Computed values

Task: estimate the PBEsol result for FePt3Pd8 in P2/m, No. 10.
Answer: net magnetic moment μ 0.5 μB per atom

Task: estimate the r²SCAN result for Ba5As2OSe in P4/mmm, No. 123 (lattice fixed to that of Ba5Sb2OSe).
Answer: C33 50.26 GPa, C44 19.53 GPa, Poisson's ratio (Hill) 0.215, polycrystalline P-wave velocity 3.448 km/s, transverse elastic wave velocity in the polycrystal 2.077 km/s and θ_D from the mean sound velocity 204.6 K

Q: What does PBEsol+D3(BJ) give for Al6PAs5 in R3 (remark: doubtful: it includes the strain energy of another functional's geometry)?
A: The formation energy is -0.4 eV atom⁻¹.

Q: What does PBEsol give for CsLiInBi in R3m, No. 160?
A: The formation energy is -0.3 eV atom⁻¹.

Q: What does revTPSS give for ScPt5As in P4/mmm?
A: The density of electronic states g(E) within roughly 0.2 eV on either side of the Fermi level is 0.235 states/eV per atom.

Q: What does r²SCAN give for PdPt3Al8 in Pm-3m (remark: doubtful)?
A: The density of electronic states g(E) within roughly 0.4 eV on either side of the Fermi level is 0.323 states/eV per atom.

Q: What does PET-MAD-S 1.6 (machine-learned potential) give for RbCl2 in I4/mmm (-1.5% biaxial strain in the (110) plane)?
A: The volume per atom is 34 Å³/atom.

Task: estimate the r²SCAN result for CeIr3B in Pm-3m, No. 221 ((001) biaxial strain, ε = -2.4%).
Answer: density of electronic states g(E) within roughly 0.2 eV on either side of the Fermi level 1.049 states/eV per atom, electron spin polarization in an energy window around E_F 73.96 % and maximum local spin moment 0.361 Bohr magnetons

Task: estimate the r²SCAN result for PuTe in Pm-3m.
Answer: C12 43.38 GPa, C44 35.68 GPa, maximum local spin moment 5.619 Bohr magnetons, Poisson's ratio (Hill) 0.278, polycrystalline P-wave velocity 3.064 km/s and transverse elastic wave velocity in the polycrystal 1.698 km/s

Q: What does PBEsol give for Ni5FeCo4 in P4/mmm, No. 123?
A: The frequency of the lowest Γ-point optical mode (negative values denote imaginary frequencies) is 95.33 cm^-1.

Q: What does HISS give for UAs2 in P4/nmm, No. 129?
A: The calculated electronic band gap is 0.0 eV.
In experiments on UAs2 (P4/nmm), the band gap is 0 eV (a metal, no gap).

Q: What does PBEsol give for CaFeRhP2 in I-4m2, No. 119?
A: The density of electronic states g(E) within roughly 0.2 eV on either side of the Fermi level is 0.479 states/eV per atom.

Q: What does SCAN give for Mn2Co3Sn in P-3m1, No. 164?
A: The net magnetic moment μ is 1.6 μB per atom.

Task: estimate the HLE17 result for MoSn2O6 in P4_2/mnm, No. 136.
Answer: net magnetic moment μ 0.2 μB per atom

Task: estimate the v2-sregTM result for NbWB2 in Amm2 (remark: doubtful).
Answer: ⟨v_F⟩ 5.900 10⁵ m/s

Task: estimate the r²SCAN result for Nb11Ru in Immm, No. 71 (uniaxial [010] strain of +3%, laterally clamped).
Answer: average nearest-neighbour interatomic distance 2.814 angstrom, shortest Nb–neighbor distance in the first coordination shell 2.791 angstrom and maximum first-shell bond length around niobium 3.482 angstrom

Q: What does HSE06 give for cubic In2O3 ((111) biaxial strain, ε = -1.5%)?
A: The calculated minimum direct energy gap is 2.657 eV.
In experiments on unstrained In2O3 (Ia-3), the band gap is 2.7 eV.

Task: estimate the RS-DDH result for Zn3V2O8 in R-3m (+1% biaxial strain in the (0001) plane).
Answer: calculated electronic band gap 5.2 eV
When unstrained Zn3V2O8 (Cmce) is measured, the band gap is 2.96 eV (powder, UV-vis absorption edge with integrating sphere).

Q: What does PBEsol give for Sc3Hf2TaRu6 in Cmmm?
A: The θ_D from the mean sound velocity is 391.2 K.

Task: estimate the r²SCAN result for TaNb6WC4 in P3m1, No. 156 ((0001) biaxial strain, ε = +0.5%).
Answer: density of electronic states g(E) within roughly 0.4 eV on either side of the Fermi level 0.386 states/eV per atom, energy relative to the unstrained structure 1.131 meV atom⁻¹ and mean in-plane normal stress in the tension-positive convention 2.558 GPa

Task: estimate the LDA result for CO2 in R-3m, No. 166.
Answer: K_0 15 GPa
When CO2 (Pa-3) is measured, the bulk modulus is 8 GPa (from measured speeds of sound).

Q: What does MACE-MPA-0 (machine-learned potential) give for Ru2Ir9Co in P4/mmm, No. 123 (under 1.5 GPa pressure)?
A: The volume per atom is 14 Å³/atom.

Q: What does PBEsol give for ordered TiP0.5Sb0.5 in P6_3/mmc, No. 194 (uniaxial [11-20] strain of +2%, laterally clamped)?
A: The density of electronic states g(E) within roughly 0.2 eV on either side of the Fermi level is 0.360 states/eV per atom, the energy relative to the unstrained structure is 3.277 meV atom⁻¹ and the axial stress under uniaxial loading (tensile positive) is 3.784 GPa.

Task: estimate the r²SCAN result for LuZrNO2 in Imma, No. 74.
Answer: average electron effective mass 0.42 mₑ